Calculations on hydrogen chloride (Cmc21) with HSE06 hybrid DFT yield a computed least direct gap of 7.27 eV and a computed band gap with spin-orbit coupling of 7.27 eV. With HSE06 hybrid DFT, we obtain for Rb3LaAc2O6 (C2/m) a computed least direct gap of 4.61 eV, a computed band gap with spin-orbit coupling of 4.29 eV and a computed least direct gap with spin-orbit coupling of 4.47 eV. With r2SCAN+rVV10, we obtain for Ra3NCl3 (C2/m) a computed least direct gap of 1.30 eV and a computed band gap with spin-orbit coupling of 1.14 eV. With HSE06 hybrid DFT, we obtain for Rb2InP2S7 (C2/m) a computed least direct gap of 2.96 eV and a computed band gap with spin-orbit coupling of 2.96 eV. In the lab, Rb2InP2S7 (alpha, monoclinic P2_1/n, P21/c) shows a band gap of 3.23 eV (powder, 300 K, UV-vis diffuse reflectance). Calculations on Na2Pb2(CO3)3 (Amm2) with r2SCAN meta-GGA yield a computed least direct gap of 4.55 eV and a computed band gap with spin-orbit coupling of 3.72 eV. Calculations on Li3Pm3ZrSe8 (R-3m) with HSE06 hybrid DFT (remark: 4f levels left out) yield a computed least direct gap of 1.76 eV. Calculations on BaRhTeO6 (P312) with HSE06 hybrid DFT yield a computed least direct gap of 2.10 eV. With HSE06 hybrid DFT, we obtain for RbNp(PO4)2 (P-3) a computed least direct gap of 3.15 eV.